{"compound": "CrB-type VB", "space_group": "Cmcm", "system": "-2.4% uniaxial strain along [010]", "method": "hybrid DFT (HSE06)", "average volume per atom [Å3/atom]": 8.7, "lab value": "unstrained VB (Cmcm): volume = 9.43 Å³/atom (diffraction)"}
{"compound": "CaB₂SiS₆", "space_group": "P1", "method": "r2SCAN+D4", "mean high-frequency relative permittivity": 5.518, "mean long-wavelength refractive index": 2.349}
{"compound": "NdHI₂", "space_group": "P6₃/mmc", "system": "+2.25% shear strain between [11-20] and [0001]", "method": "r2SCAN+SOC", "net spin moment [Bohr magnetons per atom]": 0.75}
{"compound": "beta-Sn₃N₄", "method": "hybrid DFT (HSE06)", "average volume per atom [Å3/atom]": 16.5}
{"compound": "Y₂MoO₂", "space_group": "I4/mmm", "method": "DFT (PBEsol)", "remark": "not the ground state", "lowest Γ-point phonon frequency excluding acoustic modes (imaginary reported as negative) [1/cm]": 92.87}
{"compound": "NiAs-type BaO", "method": "DD-RSH-CAM", "calculated band gap Eg [eV]": 4.81, "lab value": "BaO (Fm-3m): band gap = 4.2 eV (single crystal)"}
{"compound": "Ti₄AgAl₃", "space_group": "I4/mmm", "method": "DFT (PBEsol)", "average volume per atom [Å3/atom]": 15.8}
{"compound": "NaGeSb", "space_group": "P63mc", "system": "+1% biaxial strain in the (0001) plane", "method": "DFT (r2SCAN)", "remark": "without LO-TO splitting", "highest-frequency Γ mode without LO–TO splitting [1/cm]": 223}
{"compound": "Mo₂BGa", "space_group": "P6₃/mmc", "method": "DFT (PBEsol)", "elastic stiffness c33 [GPa]": 264.6, "elastic stiffness c44 [GPa]": 174.3, "isotropic Poisson ratio (VRH)": 0.284, "longitudinal acoustic velocity (polycrystalline average) [km s⁻¹]": 6.400, "transverse wave speed cT in a polycrystalline solid [km s⁻¹]": 3.515, "Debye temperature (elastic) [K]": 492.2}
{"compound": "NiCuTe", "space_group": "F-43m", "method": "hybrid DFT (HSE06)", "remark": "without LO-TO splitting", "highest-frequency Γ mode without LO–TO splitting [1/cm]": 217}
{"compound": "Cs₂Li₂Cd₂Te₃Se", "space_group": "C2", "method": "DFT (r2SCAN)", "formation energy [eV/atom]": -1.12}
{"compound": "RbMgAgTe₂", "space_group": "I-4m2", "system": "on the lattice of CsMgAgTe2", "method": "r2SCAN0", "calculated band gap Eg [eV]": 3.18}